Computed values

In the lab, CaO (Fm-3m) shows a thermal conductivity of 14 W/(m K) (ceramic, pore-free) and a thermal conductivity of 27 W/(m K) (300 K). Calculations on rock-salt CaO [Fm-3m] with r2SCAN meta-GGA yield a lattice thermal conductivity along a at 300 K by the Boltzmann equation in r2SCAN of 28.25 W/(m K), a lattice thermal conductivity along b at 300 K by the Boltzmann equation in r2SCAN of 28.25 W/(m K), a lattice thermal conductivity along c at 300 K by the Boltzmann equation in r2SCAN of 28.25 W/(m K), a free path beyond which half of the heat is carried at 300 K by the Boltzmann equation in r2SCAN of 33.5 nm, a mean lattice thermal conductivity with one isotope of each element at 300 K by the Boltzmann equation in r2SCAN of 29.46 W/(m K) and a share of the heat-carrying phonons' scattering that is by four-phonon collisions at 300 K by the Boltzmann equation in r2SCAN of 10.2 %.
When ZnSe (F-43m) is measured, the thermal conductivity is 18 W/(m K) (300 K, CVD material). Calculations on ZnSe [P6222] with r²SCAN+rVV10 yield a lattice thermal conductivity along a at 300 K by the Boltzmann equation in r2SCAN of 5.63 W/(m K), a lattice thermal conductivity along b at 300 K by the Boltzmann equation in r2SCAN of 5.63 W/(m K), a lattice thermal conductivity along c at 300 K by the Boltzmann equation in r2SCAN of 5.93 W/(m K), a free path beyond which half of the heat is carried at 300 K by the Boltzmann equation in r2SCAN of 74.3 nm, a mean lattice thermal conductivity with one isotope of each element at 300 K by the Boltzmann equation in r2SCAN of 5.83 W/(m K) and a share of the heat-carrying phonons' scattering that is by four-phonon collisions at 300 K by the Boltzmann equation in r2SCAN of 9.2 %.
Calculations on LuTaO4 [P2/c] with r2SCAN meta-GGA yield a lattice thermal conductivity along a at 300 K by the Boltzmann equation in r2SCAN of 5.50 W/(m K), a lattice thermal conductivity along b at 300 K by the Boltzmann equation in r2SCAN of 2.97 W/(m K), a lattice thermal conductivity along c at 300 K by the Boltzmann equation in r2SCAN of 5.75 W/(m K), a free path beyond which half of the heat is carried at 300 K by the Boltzmann equation in r2SCAN of 11.9 nm, a mean lattice thermal conductivity with one isotope of each element at 300 K by the Boltzmann equation in r2SCAN of 4.77 W/(m K) and a share of the heat-carrying phonons' scattering that is by four-phonon collisions at 300 K by the Boltzmann equation in r2SCAN of 7.8 %.
Calculations on Cu2GeTeS2 [Imm2] with r2SCAN meta-GGA yield a lattice thermal conductivity along a at 300 K by the Boltzmann equation in r2SCAN of 7.09 W/(m K), a lattice thermal conductivity along b at 300 K by the Boltzmann equation in r2SCAN of 5.25 W/(m K), a lattice thermal conductivity along c at 300 K by the Boltzmann equation in r2SCAN of 5.08 W/(m K), a free path beyond which half of the heat is carried at 300 K by the Boltzmann equation in r2SCAN of 122.6 nm, a mean lattice thermal conductivity with one isotope of each element at 300 K by the Boltzmann equation in r2SCAN of 5.87 W/(m K) and a share of the heat-carrying phonons' scattering that is by four-phonon collisions at 300 K by the Boltzmann equation in r2SCAN of 15.5 %.
With r²SCAN+rVV10, we obtain for ScInS3 [Cmc21] a lattice thermal conductivity along a at 300 K by the Boltzmann equation in r2SCAN of 8.15 W/(m K), a lattice thermal conductivity along b at 300 K by the Boltzmann equation in r2SCAN of 1.40 W/(m K), a lattice thermal conductivity along c at 300 K by the Boltzmann equation in r2SCAN of 5.92 W/(m K), a free path beyond which half of the heat is carried at 300 K by the Boltzmann equation in r2SCAN of 59.0 nm, a mean lattice thermal conductivity with one isotope of each element at 300 K by the Boltzmann equation in r2SCAN of 5.17 W/(m K) and a share of the heat-carrying phonons' scattering that is by four-phonon collisions at 300 K by the Boltzmann equation in r2SCAN of 12.0 %.
Calculations on Zn2GeTe4 [I-42m] with r²SCAN+rVV10 yield a lattice thermal conductivity along a at 300 K by the Boltzmann equation in r2SCAN of 3.94 W/(m K), a lattice thermal conductivity along b at 300 K by the Boltzmann equation in r2SCAN of 3.94 W/(m K), a lattice thermal conductivity along c at 300 K by the Boltzmann equation in r2SCAN of 5.58 W/(m K), a free path beyond which half of the heat is carried at 300 K by the Boltzmann equation in r2SCAN of 82.8 nm, a mean lattice thermal conductivity with one isotope of each element at 300 K by the Boltzmann equation in r2SCAN of 4.58 W/(m K) and a share of the heat-carrying phonons' scattering that is by four-phonon collisions at 300 K by the Boltzmann equation in r2SCAN of 9.0 %.
With r²SCAN+rVV10, we obtain for LiSnN [P63mc] a lattice thermal conductivity along a at 300 K by the Boltzmann equation in r2SCAN of 9.76 W/(m K), a lattice thermal conductivity along b at 300 K by the Boltzmann equation in r2SCAN of 9.76 W/(m K), a lattice thermal conductivity along c at 300 K by the Boltzmann equation in r2SCAN of 4.12 W/(m K), a free path beyond which half of the heat is carried at 300 K by the Boltzmann equation in r2SCAN of 40.6 nm, a mean lattice thermal conductivity with one isotope of each element at 300 K by the Boltzmann equation in r2SCAN of 7.97 W/(m K) and a share of the heat-carrying phonons' scattering that is by four-phonon collisions at 300 K by the Boltzmann equation in r2SCAN of 9.4 %.
Calculations on Cd4Te3S [Pmm2] with r²SCAN+rVV10 yield a lattice thermal conductivity along a at 300 K by the Boltzmann equation in r2SCAN of 3.64 W/(m K), a lattice thermal conductivity along b at 300 K by the Boltzmann equation in r2SCAN of 3.05 W/(m K), a lattice thermal conductivity along c at 300 K by the Boltzmann equation in r2SCAN of 3.03 W/(m K), a free path beyond which half of the heat is carried at 300 K by the Boltzmann equation in r2SCAN of 131.7 nm, a mean lattice thermal conductivity with one isotope of each element at 300 K by the Boltzmann equation in r2SCAN of 3.27 W/(m K) and a share of the heat-carrying phonons' scattering that is by four-phonon collisions at 300 K by the Boltzmann equation in r2SCAN of 28.2 %.
With r2SCAN meta-GGA, we obtain for Pb2YSbO6 [C2/c] a lattice thermal conductivity along a at 300 K by the Boltzmann equation in r2SCAN of 1.42 W/(m K), a lattice thermal conductivity along b at 300 K by the Boltzmann equation in r2SCAN of 1.31 W/(m K), a lattice thermal conductivity along c at 300 K by the Boltzmann equation in r2SCAN of 1.53 W/(m K), a free path beyond which half of the heat is carried at 300 K by the Boltzmann equation in r2SCAN of 11.3 nm, a mean lattice thermal conductivity with one isotope of each element at 300 K by the Boltzmann equation in r2SCAN of 1.44 W/(m K) and a share of the heat-carrying phonons' scattering that is by four-phonon collisions at 300 K by the Boltzmann equation in r2SCAN of 12.8 %.
Calculations on NbBr2Cl2 [Immm] with r²SCAN+rVV10 yield a lattice thermal conductivity along a at 300 K by the Boltzmann equation in r2SCAN of 4.58 W/(m K), a lattice thermal conductivity along b at 300 K by the Boltzmann equation in r2SCAN of 0.71 W/(m K), a lattice thermal conductivity along c at 300 K by the Boltzmann equation in r2SCAN of 0.55 W/(m K), a free path beyond which half of the heat is carried at 300 K by the Boltzmann equation in r2SCAN of 12.1 nm, a mean lattice thermal conductivity with one isotope of each element at 300 K by the Boltzmann equation in r2SCAN of 1.97 W/(m K) and a share of the heat-carrying phonons' scattering that is by four-phonon collisions at 300 K by the Boltzmann equation in r2SCAN of 27.8 %.
Calculations on MgHgTe2 [R3m] with r2SCAN meta-GGA yield a lattice thermal conductivity along a at 300 K by the Boltzmann equation in r2SCAN of 2.04 W/(m K), a lattice thermal conductivity along b at 300 K by the Boltzmann equation in r2SCAN of 2.04 W/(m K), a lattice thermal conductivity along c at 300 K by the Boltzmann equation in r2SCAN of 1.31 W/(m K), a free path beyond which half of the heat is carried at 300 K by the Boltzmann equation in r2SCAN of 23.5 nm, a mean lattice thermal conductivity with one isotope of each element at 300 K by the Boltzmann equation in r2SCAN of 1.81 W/(m K) and a share of the heat-carrying phonons' scattering that is by four-phonon collisions at 300 K by the Boltzmann equation in r2SCAN of 31.5 %.
Calculations on Ru2Ge3 [Pbcn] with r2SCAN meta-GGA yield a lattice thermal conductivity along a at 300 K by the Boltzmann equation in r2SCAN of 2.37 W/(m K), a lattice thermal conductivity along b at 300 K by the Boltzmann equation in r2SCAN of 2.59 W/(m K), a lattice thermal conductivity along c at 300 K by the Boltzmann equation in r2SCAN of 3.18 W/(m K), a free path beyond which half of the heat is carried at 300 K by the Boltzmann equation in r2SCAN of 31.1 nm, a mean lattice thermal conductivity with one isotope of each element at 300 K by the Boltzmann equation in r2SCAN of 2.79 W/(m K) and a share of the heat-carrying phonons' scattering that is by four-phonon collisions at 300 K by the Boltzmann equation in r2SCAN of 7.4 %.
Calculations on BaBe2P2 [I4/mmm] with r²SCAN+rVV10 yield a lattice thermal conductivity along a at 300 K by the Boltzmann equation in r2SCAN of 10.19 W/(m K), a lattice thermal conductivity along b at 300 K by the Boltzmann equation in r2SCAN of 10.19 W/(m K), a lattice thermal conductivity along c at 300 K by the Boltzmann equation in r2SCAN of 6.33 W/(m K), a free path beyond which half of the heat is carried at 300 K by the Boltzmann equation in r2SCAN of 11.2 nm, a mean lattice thermal conductivity with one isotope of each element at 300 K by the Boltzmann equation in r2SCAN of 8.94 W/(m K) and a share of the heat-carrying phonons' scattering that is by four-phonon collisions at 300 K by the Boltzmann equation in r2SCAN of 11.0 %.
With r2SCAN meta-GGA, we obtain for Cd4BeSe5 [I-4] a lattice thermal conductivity along a at 300 K by the Boltzmann equation in r2SCAN of 4.51 W/(m K), a lattice thermal conductivity along b at 300 K by the Boltzmann equation in r2SCAN of 4.51 W/(m K), a lattice thermal conductivity along c at 300 K by the Boltzmann equation in r2SCAN of 3.79 W/(m K), a free path beyond which half of the heat is carried at 300 K by the Boltzmann equation in r2SCAN of 177.6 nm, a mean lattice thermal conductivity with one isotope of each element at 300 K by the Boltzmann equation in r2SCAN of 4.33 W/(m K) and a share of the heat-carrying phonons' scattering that is by four-phonon collisions at 300 K by the Boltzmann equation in r2SCAN of 16.0 %.
With r2SCAN meta-GGA, we obtain for Gd2Cl3 [C2/m] (remark: without scattering by spins) a lattice thermal conductivity along a at 300 K by the Boltzmann equation in r2SCAN of 1.52 W/(m K), a lattice thermal conductivity along b at 300 K by the Boltzmann equation in r2SCAN of 4.84 W/(m K), a lattice thermal conductivity along c at 300 K by the Boltzmann equation in r2SCAN of 1.70 W/(m K), a mean lattice thermal conductivity with one isotope of each element at 300 K by the Boltzmann equation in r2SCAN of 2.97 W/(m K) and a lattice thermal conductivity in its best direction at 300 K by the Boltzmann equation in r2SCAN of 4.84 W/(m K).
Calculations on Sr3Ge2P4 [P21/c] with r²SCAN+rVV10 yield a lattice thermal conductivity along a at 300 K by the Boltzmann equation in r2SCAN of 4.39 W/(m K), a lattice thermal conductivity along b at 300 K by the Boltzmann equation in r2SCAN of 4.02 W/(m K), a lattice thermal conductivity along c at 300 K by the Boltzmann equation in r2SCAN of 5.17 W/(m K), a free path beyond which half of the heat is carried at 300 K by the Boltzmann equation in r2SCAN of 67.0 nm, a mean lattice thermal conductivity with one isotope of each element at 300 K by the Boltzmann equation in r2SCAN of 4.56 W/(m K) and a share of the heat-carrying phonons' scattering that is by four-phonon collisions at 300 K by the Boltzmann equation in r2SCAN of 4.1 %.